{"formula": "LiMnAs", "sg": "R-3m, rhombohedral", "case": "transition: Néel", "xc": "r²SCAN fit to orders, Monte Carlo", "Néel temperature from energy mapping [K]": 120, "measured": "LiMnAs (P4/nmm): Néel temperature 373.8 K (by neutron diffraction, on a powder)"}
{"formula": "ScVO4", "sg": "P-43m", "xc": "r2SCAN", "net spin moment [μB per atom]": 0.00}